Ag2ZnPbS4 in I-42m by SevenNet-0 (machine-learned potential) → atomic volume 24.3 Å³/atom
rock salt titanium carbide in Fm-3m by PW91 → atomic volume 10.2 Å³/atom; vs experiment: volume 10.13 Å³/atom (diffraction)
hexagonal PbTe (lead telluride) in P63/mmc, (0001) in-plane biaxial strain of -4.5% by PBE → min. optical phonon freq. at Γ (imag. as negative) -29.69 cm^-1
cubic perovskite potassium niobate, (001) in-plane biaxial strain of +1% by MACE-MPA-0 (machine-learned potential) (remark: without LO-TO splitting) → maximum zone-center phonon frequency (no LO-TO splitting) 446 cm^-1; vs experiment: unstrained KNbO3 (cubic, Pm-3m): highest zone-centre phonon 826 cm⁻¹ (710 K, LO3 mode, IR reflectance)
cubic ordered TlMg0.5Zn0.5H3 in Fm-3m, (110) in-plane biaxial strain of +0.8% by PBEsol → theoretical density 6.946 g/cm3, mean NN distance 2.056 Å, smallest first-neighbour distance of thallium 2.752 Å, d_max from Tl to its first coordination shell 2.787 Å, strain along the (110) plane normal -0.441 %
hexagonal GeC (germanium carbide) in P63/mmc, at 2 GPa by MACE-MPA-0+D3(BJ) (machine-learned potential) (remark: without LO-TO splitting) → maximum zone-center phonon frequency (no LO-TO splitting) 763 cm^-1
orthorhombic AgPt2IrMo4 in Pmm2 by PBE → atomic volume 15.5 Å³/atom
orthorhombic AlCl2 (aluminum dichloride) in Pnna by PBE → computed band gap 3.37 eV